DFT results

* Ge$_2$BiSbTe$_5$ [R3m]: r2SCAN+rVV10 (remark: doubtful: it includes the strain energy of another functional's geometry) E$_f$ -0.11 eV/atom
* 1T-HfSe$_2$: optB88-vdW E$_f$ -1.43 eV/atom
* ordered Ge$_{0.25}$Si$_{0.75}$ [P3]: GFN1-xTB (tight binding) cell volume per atom 22.6 A^3/atom
* Ta7WC6Si2 [Cm]: MACE-MPA-0 (machine-learned potential) E$_f$ -0.36 eV/atom
* rock-salt HgTe [Fm-3m]: r2SCAN density of states within about 0.4 eV of the Fermi energy 0.471 states/eV per atom
* HfGeO$_4$ [Pnc2]: PBE (remark: without LO-TO splitting) ω$_{max}$(Γ) 753 cm^-1
* Ir$_2$PtPdSi$_4$ [Pm], -0.8% biaxial strain in the (001) plane: PBEsol density of states within about 0.2 eV of the Fermi energy 0.172 states/eV per atom, energy difference ΔE with respect to the unstrained lattice 2.176 meV per atom, average in-plane stress (σ$_{xx}$ + σ$_{yy}$)/2 (tensile > 0) -2.930 GPa
* rhombohedral Sb [R-3m], +6.75% shear strain between [0001] and [1-100]: r2SCAN energy difference ΔE with respect to the unstrained lattice 12.65 meV per atom, tangential stress 1.849 GPa
* CoPd3Ni2 [C2/m], -1.5% uniaxial strain along [001]: EAM (force field) cell volume per atom 13.1 A^3/atom
* IrNiGe [P63/mmc]: PBE (remark: doubtful: it includes the strain energy of another functional's geometry) E$_f$ -0.12 eV/atom
* VMoN$_2$ [P-6m2]: RPBE density of states within about 0.2 eV of the Fermi energy 0.628 states/eV per atom
* Ba$_2$TiSnO$_6$ [Fm-3m], +0.8% biaxial strain in the (001) plane: PBE cell volume per atom 14.1 A^3/atom
* CdI2-type SnSe$_2$, +2% biaxial strain in the (0001) plane: PBEsol+D3(BJ) cell volume per atom 24.1 A^3/atom; vs expt.: unstrained SnSe2 (P-3m1): volume = 25.64 Å³/atom (diffraction)
* Mo2Se3Te [P3m1], +2.4% uniaxial strain along [11-20], other dimensions held: PBE+D3(BJ) calculated E$_g$ (direct) 0.991 eV; vs expt.: Mo2Se3Te (alloy, P63/mmc): optical gap = 1.42 eV (1 layer, photoluminescence peak)
* C14 Nb$_2$Co$_3$Si: PBE calculated E$_g$ sampled on the k-grid (possibly larger than the full-zone gap, set to 0 when less than 0.1 eV) 0.00 eV
* Fe$_2$Ni$_3$ [R-3m]: PBEsol (remark: doubtful) density of states within about 0.2 eV of the Fermi energy 1.207 states/eV per atom, spin polarization near E$_F$ -48.15 %